Calculated properties

Formula & Symmetry & System & Functional & Remark & Calculated E$_{gap}$ [eV] & experiment \\
\hline
Mg$_{2}$GeTe$_{4}$ & I$\bar{4}$2m, tetragonal & - & GW (G0W0@PBE) & - & 2.03 & - \\
NiSrSe$_{3}$ & P6$_{3}$mc, hexagonal & - & HSE06 & - & 0.00 & - \\
PtNbS$_{2}$Se$_{2}$ & Pm, monoclinic & 4 GPa & PBEsol+DMFT & - & 0.00 & - \\
Ga$_{2}$SiGeO$_{6}$ & P31m, trigonal & - & mBEEF & - & 3.61 & - \\
TlHgCsCl$_{6}$ & P312, trigonal & - & r2SCAN & - & 2.54 & - \\
C$_{22}$F$_{14}$ (perfluoropentacene) & P2$_{1}$/c, monoclinic & -3% equibiaxial strain in (010) & r2SCAN-L & - & 0.78 & C22F14 (P21/c): optical gap = 1.78 eV (film, spectroscopic ellipsometry) \\
Xe & P63/mmc & at 4.5 GPa & HSEsol & - & 7.49 & Xe (Fm-3m) at ambient pressure: band gap = 9.3 eV (6 K, Wannier fit to the exciton series in reflectivity) \\
Bi$_{2}$FeZr$_{3}$Hf$_{3}$ & P$\bar{6}$2m, hexagonal & - & PBEsol & - & 0.00 & - \\
CS$_{2}$ (carbon disulfide) & Pa$\bar{3}$, cubic & - & rVV10 & - & 0.00 & - \\
Te$_{2}$O$_{3}$F$_{2}$ & P$\bar{1}$, triclinic & under uniaxial strain of +3.6% in the [100] direction & r2SCANh & - & 4.60 & - \\
InAlSc$_{2}$Te$_{6}$ & Cm, monoclinic & - & LDA & doubtful: the cells may differ in a second way, such as a distortion that only some of them made, so their differences needn't come from the stated change & 0.00 & - \\
MgCdZn2S4 & R3m & +1.5% biaxial strain in the (0001) plane, other dimensions held & LDA & - & 1.54 & - \\
CsDySe$_{2}$ & R$\bar{3}$m, rhombohedral & keeping the DyTlSe$_{2}$ lattice & HSE06 & doubtful: the run may have ended in a false, metastable or unconverged electronic or spin state & 0.00 & - \\
C$_{14}$H$_{4}$S$_{12}$ & P$\bar{1}$, triclinic & - & evGW0@PBEsol & - & 2.69 & - \\
TiHf$_{3}$S$_{4}$Se$_{4}$ & P$\bar{3}$m1, trigonal & +0.5% equibiaxial strain in (0001) & HSE06+D3(BJ) & - & 0.57 & - \\
ε-Bi2O3 & Pccn & -1% uniaxial strain along [100] & WC & - & 2.29 & unstrained Bi2O3 (P21/c): band gap = 2.8 eV (approximate) \\
Ti$_{3}$ZrO$_{8}$ & Pm, monoclinic & under uniaxial strain of +2.4% in the [010] direction & HSE06 & - & 4.11 & - \\
B$_{4}$SbAsP$_{2}$ & Pm, monoclinic & +3% shear deformation between [010] and [001] & M06-2X & - & 3.13 & - \\
IrCuAl2 & Cmme & -2.4% uniaxial strain along [010] & HSEsol & - & 0.00 & - \\
Al$_{3}$PtMn$_{2}$ & Pmmm, orthorhombic & udud magnetic order & HSE06 & - & 0.00 & - \\
gray As & R-3m & -2% uniaxial strain along [1-100] & rVV10 & - & 0.00 & unstrained As (amorphous): band gap = 1.18 eV (300 K) \\
low cristobalite (silica) & - & - & HSE06 & - & 7.37 & SiO2 (phase not stated): band gap = 9.0 eV (300 K) \\
In$_{2}$B$_{2}$P$_{3}$Sb & R3m, rhombohedral & - & LDA & - & 0.00 & - \\
BaTi$_{2}$O$_{5}$ (barium dititanate) & Pnma, orthorhombic & under uniaxial strain of -0.8% in the [010] direction & B1WC & - & 4.31 & unstrained BaTi2O5 (C2): band gap = 3.4 eV (single crystal, optical absorption edge) \\
CsMg$_3$ZnPAs$_2$ & Pmm2 & - & HSE06 & - & 1.78 & - \\
Zr$_{2}$TiLiO$_{6}$ & I4/m, tetragonal & keeping the LiTiPb$_{2}$O$_{6}$ lattice & v2-sregTM & - & 0.00 & - \\
C7H6FN3O4S2 & P1 & - & HSE06+D3(BJ) & - & 4.58 & - \\
Ti5C3P2 & R-3m & - & vdW-DF-cx & - & 0.00 & - \\
AlAgGeS$_{4}$ & I$\bar{4}$, tetragonal & under uniaxial strain of -1% in the [001] direction & SCAN0 & - & 4.14 & - \\
chalcopyrite silver indium selenide & I$\bar{4}$2d, tetragonal & +1% equibiaxial strain in (110) & PBE0 & - & 1.56 & unstrained AgInSe2 (I-42d): band gap = 1.18 eV \\
CsCuBr$_{3}$ (cesium copper tribromide) & I4/mmm, tetragonal & under uniaxial strain of +0.8% in the [001] direction & HSE06 & - & 0.73 & unstrained CsCuBr3 (orthorhombic, face-sharing octahedral dimers, C2221): band gap = 1.8 eV (powder, 300 K, diffuse reflectance UV-Vis) \\
AgAlO2 & Pna21 & +1% biaxial strain in the (001) plane & PBEsol+D3(BJ) & - & 0.76 & unstrained AgAlO2 (Pna21): band gap = 2.95 eV (powder) \\